Computed values

CdZnSSe (P3m1), +2.4% biaxial strain in the (0001) plane, other dimensions held | HSE06@PBE | computed VBM–CBM gap: 1.88 eV; vs experiment: Cd0.5Zn0.5S0.5Se0.5 (wurtzite, P63mc): band gap = 2.45 eV (film, 300 K, optical transmission)
W2MoO6 (P3m1) | DFT-LDA (remark: doubtful: it includes the strain energy of another functional's geometry) | enthalpy of formation: -2.29 eV per atom
CdZn2Se2Te (Imm2) | DFT (PBEsol) | D_calc: 6.906 g/cm^3 | nearest-neighbor distance averaged over all atoms: 2.671 Å | a-axis length: 3.839 Å | unit-cell parameter b: 5.565 Å | c: 11.90 Å | mean bond length between the Zn site and its 6 nearest neighbours: 2.741 Å
Fe2IrPd (P4/mmm) | DFT-LDA (remark: not the ground state) | density of electronic states g(E) within roughly 0.2 eV on either side of the Fermi level: 1.155 states/eV per atom | ⟨v_F⟩: 2.992 10⁵ m/s | DOS spin polarization near E_F: 4.02 % | largest atomic spin magnetic moment: 2.650 Bohr magnetons
Hf3ZrO8 (P1), -1.5% biaxial strain in the (001) plane | r2SCAN meta-GGA | distance from hafnium to the furthest atom in its first coordination sphere: 2.222 Å | lattice strain perpendicular to the (001) planes: 1.012 %
TiZn (R-3m) | DFT (PBE) | bulk modulus B: 93 GPa
CuC2N2Se2 (P-1), in the CuC2N2S2 lattice | PBE+D3(BJ) | nearest-neighbor distance averaged over all atoms: 1.447 Å | Se-site bond distance averaged over the first neighbor shell: 1.787 Å
SnGeSi (Imm2), uniaxial strain ε = +2% along [100] | GFN1-xTB (tight binding) | energy relative to the unstrained structure: 2.391 meV/atom | uniaxial stress (tension positive): 1.421 GPa